DFT results

CsAc₂Ag₅Sn [P6̄m2, hexagonal] by r2SCAN meta-GGA -> magnetic moment 0.0 μB per atom
rock-salt ThC by r²SCAN+rVV10 -> formation energy -0.4 eV per atom; vs expt.: formation enthalpy = -123.8 kJ/mol, or -0.6418 eV/atom (298 K, standard enthalpy of formation)
Si(001) slab with an extra 3 Cl, 1 P and 1 Si (config. 480666) by r2SCAN meta-GGA -> energy from the start -0.26 eV
Gd₂Be₂O₅ [C2/c, monoclinic] by r2SCAN meta-GGA -> formation energy -3.3 eV per atom
Ba₃HfTi₂O₉ [P3̄m1, trigonal] by HSE06 hybrid DFT -> calculated least direct gap 3.82 eV
(011)-oriented TiP₂ surface [Pnma, orthorhombic] by r2SCAN meta-GGA -> surface energy 1.2 J/m²
LuCr₂Si₂ [I4/mmm, tetragonal] by r2SCAN meta-GGA -> largest atomic moment 2.73 μB, magnetisation 0.00 T, size of the spin polarisation at Fermi level 0.0 %, lead of parallel spins over the best other order -349 meV per magnetic atom
(001)-oriented ErNiBC surface [P4/nmm, tetragonal] by RPBE (remark: on (001), nearest to C and Er) -> barrier to splitting adsorbed CO in RPBE 1.13 eV, barrier to splitting gaseous CO in RPBE 0.21 eV, energy of CO's fragments side by side in RPBE 0.11 eV, transition-state energy for splitting CO in RPBE 0.21 eV
Rb₂Pd(NO₂)₂Cl₂ [Cmce, orthorhombic] by a search for surface states (r²SCAN) -> calculated reach of empty surface states into the gap 0.08 eV, calculated reach of filled surface states into the gap 0.03 eV, calculated part of the gap that surface states fill 0.11 eV
RhZnGa [Pnma, orthorhombic] by r2SCAN meta-GGA -> magnetic moment 0.0 μB per atom
monoclinic Na3YCl6 [P21/c] by PET-MAD corrected by r²SCAN+rVV10, by classical dynamics -> log10 of Na's tracer diffusion coefficient (or its upper limit) at 600 K with 2% of its sites empty, in dynamics under a potential corrected by DFT -6.93 cm²/s, log ionic conductivity of Na (or its upper limit) at 600 K with 2% of its sites empty -2.29 log₁₀ of S/cm
WSe2, doped with 10^19.4 cm⁻³ Ta, grown at 1100 °C with anion share 0.6 by VASP (PBEsol with hybrid band edges) -> log10 of the holes per cm³ 18.40, acceptor level 0.158 eV, supersaturation -0.898 eV